AgAuMg6 (P4/mmm, #123), P4/mmm configuration, 67% heteroatomic pairs by r2SCAN+D4 => electronic density of states near the Fermi level (within about 0.4 eV) 0.311 states/eV per atom
ordered Hf0.5Zr0.5O2 (P-4m2, #115), +3.6% axial strain along [001] at fixed cross-section by PBEsol => strain energy 11.94 meV/atom, applied uniaxial stress (σ > 0 for tension) 9.502 GPa
ZrSc2BaS4 (C2/m, #12) by WC => calculated VBM–CBM gap 0.00 eV
Ni6Ir2GeSi7 (Pm, #6), (001) in-plane biaxial strain of -0.5% by SevenNet-l3i5 (machine-learned potential) => strain energy 0.379 meV/atom, mean biaxial stress (tension positive) -0.956 GPa
Al3SbAs2O12 (C2, #5) by SevenNet-l3i5 (machine-learned potential) => minimum optical phonon frequency ω_min at the Γ point (imaginary modes negative) 42.15 1/cm
ordered Zr0.75Ti0.25O2 (I-42m, #121) by rigid-ion Morse (force field) => mean atomic volume 11.2 Å³/atom
BaPbZrNbO6 (P4mm), at 5 GPa by r2SCAN => mean atomic volume 13.7 Å³/atom
cubic lanthanum titanium trioxide (Pm-3m, #221) by PBEsol => length of lattice vector a 3.907 angstrom, density 6.537 g/cm3, nearest-neighbor distance averaged over all atoms 2.115 angstrom; vs experiment: a = 3.92 Å (diffraction)
GaIn5N6 (P3m1), +1.2% uniaxial strain along [0001] by PBE+D3 => calculated VBM–CBM gap 0.00 eV
AlGa3O6 (Cm), +1% biaxial strain in the (010) plane by PBEsol => distance from O to its farthest first-shell neighbor 2.071 angstrom, strain perpendicular to the (010) plane -0.535 %
Ga2Ca3O5Cl2 (I4/mmm, #139), +2% axial strain along [110] at fixed cross-section by PBE+D3(BJ) => strain energy 3.636 meV/atom, applied uniaxial stress (σ > 0 for tension) 4.332 GPa
ordered Ta0.5Nb0.5P (Imm2, #44), uniaxial strain ε = +0.75% along [010] by PBE => distance from P to its farthest first-shell neighbor 2.550 angstrom, mean transverse normal strain -0.232 %